WC run on O6 Sn1 Sr2 Ti1 [Fm-3m] finished: computed E_g = 3.01 eV
PW91 run on face-centered cubic lead, (001) surface plane, film thickness 14.8 Å (remark: doubtful: it includes the strain energy of another functional's geometry) finished: surface formation energy = 0.29 J/m2; vs experimental value: Pb (Fm-3m): mean surface energy = 0.56 J/m² (generally measured just below the melting point)
PBE run on tetragonal diplatinum silicide, (100) surface plane, film thickness 7.9 Å finished: DOS near E_F (about ±0.2 eV) = 0.540 states/eV per atom
PBEsol run on Ir1 Pt1 Si2 [P2_1/m], (010) surface plane, film thickness 5.3 Å finished: vacuum work function = 4.90 eV
PBEsol run on Ni1 Pt1 Si2 [Pmc2_1], (010) surface plane, film thickness 11.6 Å finished: surface formation energy = 2.32 J/m2
LDA run on chalcopyrite BeSiAs2 [I-42d], neutral As vacancy, 32-atom cell finished: total magnetization of the cell = 0.923 μB, maximum local spin moment = 0.101 μB
PBEsol run on Na2K2HCl3 [I4/mmm] finished: B_0 = 21 GPa
PET-OMAD-S (machine-learned potential) run on Ga2AlAs3 [Imm2], (010) surface, 18.1 Å film finished: surface formation energy = 0.63 J/m2
PBEsol run on Cd1 Li2 Sn1 [Fm-3m] (remark: doubtful) finished: DOS near E_F (about ±0.4 eV) = 0.247 states/eV per atom
vdW-DF-cx run on Mo1 Ni1 [P4/mmm], (101) surface plane, film thickness 6.4 Å (remark: doubtful: it includes the strain energy of another functional's geometry) finished: surface formation energy = 2.91 J/m2
MACE-MPA-0 (machine-learned potential) run on LuGaO3 [R3c] finished: G_Hill = 66.76 GPa, E_Hill = 174.6 GPa, C11 = 285.3 GPa, C12 = 149.4 GPa, C13 = 89.07 GPa, C33 = 189.3 GPa
PBE+D3(BJ) run on Ga2 In2 Se3 Te1 [P3m1], Si on the Ga site (Si_Ga) (next to 1 In and 3 Se), 1 of 8 replaced (remark: doubtful) finished: substitution energy = 1.53 eV
PET-MAD-S 1.6+D3(BJ) (machine-learned potential) run on Sn3S2Se4 [P3m1], Bi substituting for Sn (site 2 of 3), 1 in 12 finished: substitution energy = 1.12 eV
PET-OMat-S (machine-learned potential) run on Cs2InBiCl6 [Fm-3m] finished: E_form = -1.59 eV/atom
SevenNet-0 (machine-learned potential) run on Cu2 Mg1 [R-3m], Cd on the Mg site (Cd_Mg), doped at 1 in 8, biaxially strained by -1.5% in the (111) plane finished: substitution energy = 0.32 eV
PBEsol run on cupric oxide (CuO), slab model of the (101) surface, ca. 8 Å thick, outermost oxygen exchanged for sulfur (remark: doubtful: the cells may be in different spin or electronic states, so their differences needn't come from the stated change) finished: vacuum work function = 5.34 eV
PBE run on Bi2 Fe2 Rb1 [I4/mmm], (101) surface plane, film thickness 3.5 Å finished: DOS near E_F (about ±0.2 eV) = 0.645 states/eV per atom, spin polarisation near the Fermi level = -39.96 %, maximum local spin moment = 2.666 μB
PBEsol run on Cd3 Se1 Te2 [Imm2], (010) surface plane, film thickness 13.8 Å finished: computed E_g = 0.98 eV
LDA run on tetragonal tungsten trioxide [P4/ncc], (100) surface plane, film thickness 7.9 Å finished: computed min. direct gap = 1.786 eV; vs experimental value: bulk WO3 (P21/c): smallest direct gap = 3.5 eV (direct optical gap, photoelectrochemical)
r2SCAN+rVV10 run on 1T-chromium ditelluride, 2D slab, 2-layer-thick film finished: cleaving energy = 0.50 J/m2
PBE run on B1 Ga1 P2 [R3m] finished: atomic volume = 16.1 Å3/atom
rev-vdW-DF2 run on Re1 S1 Se1 [P-1] finished: computed min. direct gap = 1.187 eV; vs experimental value: Re1 S1 Se1 (alloy, P-1): optical gap = 1.39 eV (exciton peak in optical absorption)
r²SCAN run on Sr4AlGa3Ge4 [P-6m2] finished: mass density = 4.855 g/cm^3, nearest-neighbor distance averaged over all atoms = 2.780 Å
B3LYP run on K4 N1 O11 Sb2 Ta2 [Pm], far configuration (remark: doubtful) finished: computed widest gap in the density of states around E_F = 2.083 eV
PBEsol run on Sn2Si3GeN8 [Pm] finished: B_0 = 143 GPa
r²SCAN run on Y4AgHg2In [R-3m], (11-20) surface, 12.9 Å film finished: vacuum work function = 3.66 eV
MACE-MPA-0 (machine-learned potential) run on Cd1 Sb2 Sn1 [R3m], (11-20) surface plane, film thickness 7.1 Å finished: surface formation energy = 0.31 J/m2
SevenNet-0 (machine-learned potential) run on scandium tantalate (ScTaO4) [Cmmm] finished: atomic volume = 12.2 Å3/atom
PBEsol run on Ca1 Cd1 Sb2 Zn1 [P3m1], (11-20) surface plane, film thickness 6.8 Å finished: ionization energy = 4.08 eV
PBE run on Fe1 Mo1 [Pm-3m] finished: net magnetic moment μ = 0.99 μ_B/atom
HSE06 run on K4 P2 Zn1 [R-3m], (11-20) surface plane, film thickness 5.7 Å finished: ionization energy = 2.33 eV
HSEsol run on Zn2PI, S substituting for P in a sheet, 1 in 9 finished: computed energy gap between occupied and unoccupied states = 1.037 eV, total magnetization of the cell = 1 μB, maximum local spin moment = 0.281 μB